First-principles data

FeF3 (Pm-3m, cubic), parallel spin alignment by DFT-PBEsol → lattice parameter along the a axis 3.849 Å, ρ 3.285 g cm⁻³, average nearest-neighbor distance 1.925 Å; vs measured: FeF3 (hexagonal): density = 3.52 g/cm³
NbMoCN (P3m1, trigonal) by DFT-r2SCAN → lattice parameter along the a axis 2.947 Å, length of lattice vector c 11.46 Å, ρ 8.284 g cm⁻³, average nearest-neighbor distance 2.197 Å
K2NaLaF6 (I4/m, tetragonal) by DFT-HSE06 → lattice parameter along the a axis 6.303 Å, length of lattice vector c 9.153 Å, ρ 3.234 g cm⁻³, average nearest-neighbor distance 2.391 Å, distance from potassium to the closest atom in its first coordination shell 2.771 Å, d_max from K to its first coordination shell 2.771 Å
C6H6In2F2O4 (P-1), at 0.5 GPa by r2SCAN+D3(BJ) → lattice parameter along the a axis 5.203 Å, b 5.233 Å, length of lattice vector c 7.934 Å, ρ 3.265 g cm⁻³, average nearest-neighbor distance 1.227 Å, distance from carbon to the closest atom in its first coordination shell 1.084 Å
MnPdPtO6 (P-31c), spins alternating (0001) planes by r2SCAN+rVV10 → lattice parameter along the a axis 5.225 Å, length of lattice vector c 8.414 Å, ρ 7.554 g cm⁻³, average nearest-neighbor distance 1.947 Å
Ti7Fe4Co2 (C2/m, monoclinic) by DFT-PBEsol → lattice parameter along the a axis 8.459 Å, b 4.797 Å, length of lattice vector c 8.860 Å, ρ 6.600 g cm⁻³, average nearest-neighbor distance 2.464 Å, β (conventional cell) 108.8 deg
ZrTiSe2H2Br2 (R3m, rhombohedral) by HSE06+D3 → lattice parameter along the a axis 3.477 Å, length of lattice vector c 41.20 Å, ρ 5.298 g cm⁻³, average nearest-neighbor distance 2.336 Å, distance from selenium to the closest atom in its first coordination shell 2.582 Å, d_max from Se to its first coordination shell 2.712 Å
Ge7S2SeTe4 (R3m, rhombohedral), biaxial ε∥ = -0.8%, (0001) plane by DFT-r2SCAN → lattice parameter along the a axis 4.005 Å, length of lattice vector c 75.96 Å, ρ 5.486 g cm⁻³, average nearest-neighbor distance 2.693 Å, distance from germanium to the closest atom in its first coordination shell 2.563 Å, d_max from Ge to its first coordination shell 3.291 Å
TaNbMn2Ni4 (P4/mmm, tetragonal), -0.5% axial strain in the [001] direction by DFT-r2SCAN → lattice parameter along the a axis 3.693 Å, length of lattice vector c 7.459 Å, ρ 10.10 g cm⁻³, average nearest-neighbor distance 2.611 Å, distance from nickel to the closest atom in its first coordination shell 2.611 Å, d_max from Ni to its first coordination shell 2.633 Å
TiSi4C5 (R3m, rhombohedral) by DFT-r2SCAN → lattice parameter along the a axis 3.125 Å, length of lattice vector c 38.58 Å, ρ 3.362 g cm⁻³, average nearest-neighbor distance 1.899 Å, distance from silicon to the closest atom in its first coordination shell 1.859 Å, d_max from Si to its first coordination shell 1.915 Å
orthorhombic NaBF4 by DFT-PBEsol → lattice parameter along the a axis 6.829 Å, b 6.170 Å, length of lattice vector c 6.835 Å, ρ 2.533 g cm⁻³, average nearest-neighbor distance 1.559 Å, distance from sodium to the closest atom in its first coordination shell 2.305 Å; vs measured: a = 6.842, b = 6.272, c = 6.795 Å (293 K, synchrotron powder XRD, on the paper's own axes), density = 2.49 g/cm³ (ferruccite, observed)
MoSn2S4Se2 (C2/m, monoclinic), biaxial ε∥ = +1%, (001) plane by r2SCAN+rVV10 → lattice parameter along the a axis 19.67 Å, b 3.631 Å, length of lattice vector c 5.836 Å, ρ 4.935 g cm⁻³, average nearest-neighbor distance 2.543 Å, distance from selenium to the closest atom in its first coordination shell 2.605 Å